Calculations on Cl3 Na1 Zn1 (R-3) with HISS yield a volume of 22 Å³/atom. With SevenNet-l3i5+D3(BJ) (machine-learned potential), we obtain for InGaAl4P6 (P3m1) (-3% biaxial strain in the (0001) plane) a volume of 20 Å³/atom. With MS-PBEl, we obtain for Al2 C1 Ti6 (Fm-3m) a volume of 16 Å³/atom. With WC, we obtain for SrAuZn2Sn (I4mm) a volume of 22 Å³/atom. With HISS, we obtain for Pd6 Sb1 Y1 (P4/mmm) a volume of 17 Å³/atom. Calculations on Ge2 Nb1 Sc2 Ta1 (P-4m2) with PET-MAD-S 1.6 (machine-learned potential) yield a volume of 19 Å³/atom. Calculations on wurtzite CdSe (P63mc) (-1.5% biaxial strain in the (11-20) plane) with DFT (PBEsol) yield a volume of 28 Å³/atom. Measurements on unstrained CdSe (P63mc) find a volume of 28.05 Å³/atom (diffraction). With DFT (PBEsol), we obtain for Cd2 Cs1 K1 Po2 S1 (Cm) ((001) plane strained biaxially by +3.6%) a volume of 37 Å³/atom. Calculations on Cu1 Pt1 Rh2 (I-4m2) with DFT (r2SCAN) yield a volume of 14 Å³/atom. With r2SCAN+SOC, we obtain for C4 Hf1 Nb1 V2 (Cmmm) a volume of 10 Å³/atom. Calculations on Sb1 Sr1 (P63/mmc) with PET-MAD-S 1.6 (machine-learned potential) yield a volume of 37 Å³/atom. With DFT (PBEsol), we obtain for Bi1 Li1 Te2 (R-3m) a volume of 28 Å³/atom. Calculations on Ba3 Lu2 S6 (I4/mmm) with DFT-LDA yield a volume of 27 Å³/atom. Calculations on La2 Sb1 Te1 (R-3m) with DFT-LDA yield a volume of 33 Å³/atom. Calculations on Al3PSb2 (I-4m2) with DFT (r2SCAN) yield a volume of 26 Å³/atom. Calculations on CoPtSi4 (P4/mmm) (at 3 GPa) with DFT (PBEsol) yield a volume of 14 Å³/atom. With DFT (r2SCAN), we obtain for Hf1 N2 Nb1 (P-6m2) (superlattice with a 1 + 1 repeat) a volume of 11 Å³/atom. Calculations on Cs2 H1 Rb1 Te1 (P4/mmm) with hybrid DFT (HSE06) yield a volume of 40 Å³/atom. Calculations on SrN6 (Fddd) (at 7.5 GPa) with hybrid DFT (HSE06) yield a volume of 13 Å³/atom. With PET-MAD-S 1.6 (machine-learned potential), we obtain for Mg2Zn3O5 (R-3m) a volume of 10 Å³/atom. With r2SCAN+SOC, we obtain for Cd1 Sc3 Zn2 (P4/mmm) a volume of 20 Å³/atom. Calculations on WNbC2 (Pmm2) with DFT (r2SCAN) yield a volume of 11 Å³/atom. With PET-OMat-S+D3(BJ) (machine-learned potential), we obtain for S3 Sb6 Se2 Te4 (Cm) (under an applied pressure of 3 GPa) a volume of 26 Å³/atom. Calculations on Ti4TaRh3 (P4/mmm) with DFT (PBEsol) yield a volume of 15 Å³/atom. With PET-MAD-S 1.6+D3(BJ) (machine-learned potential), we obtain for Ba2 O6 Pb1 Sn1 (C2/m) a volume of 15 Å³/atom. Calculations on Ag2 Al1 Cu1 (Pmmm) with PET-OMAD-S (machine-learned potential) yield a volume of 15 Å³/atom. Calculations on Al5 As2 In3 P6 (R3m) with DFT (PBEsol) yield a volume of 23 Å³/atom. Calculations on Hf4 P1 Si1 (I422) with DFT (r2SCAN) yield a volume of 18 Å³/atom. With DFT-LDA, we obtain for Br3 Ca3 P1 (Pm-3m) a volume of 26 Å³/atom. With rigid-ion Morse (force field), we obtain for α-quartz SiO2 a volume of 13 Å³/atom. Experiment gives it a volume of 12.58 Å³/atom (diffraction). With DFT (PBEsol), we obtain for TiVRu2N2 (Imm2) a volume of 11 Å³/atom. Calculations on Co1 Ni1 Sn2 (P-3m1) with DFT (PBEsol) yield a volume of 17 Å³/atom.